Simulation summary

## ClCu5O4 [P21/m], (100) surface
r2SCAN+U+rVV10 results
surface formation energy: 0.99 J/m2

## K3LiSi4 [P213]
r2SCAN+rVV10 results
calculated electronic band gap: 1.90 eV

## GeMo8Si15 [P4mm]
r2SCAN results
shear modulus μ: 193 GPa
tensile modulus: 446 GPa

## Ba3Te2O9 [R-3c]
HSE06 results
atomic volume: 15.4 A^3/atom
lab value: Ba3Te2O9 (P63/mmc): volume = 15.19 Å³/atom (diffraction)

## MoSn15Ge16Si31Br [P1], (001) surface
r2SCAN results
remark: may be polar
surface formation energy: 0.87 J/m2

## Ir2Si [R-3m], (11-23) surface
r2SCAN results
surface formation energy: 1.21 J/m2

## N12Re3Ta3Ti2 [P-62m]
r2SCAN results
E_f: -0.73 eV/atom

## GeO6Sn3 [R3], point defect N_O
r2SCAN+rVV10, against HSE06's band edges results
acceptor CTL w.r.t. VBM: 0.75 eV
N defect level depth (deepest level): 0.75 eV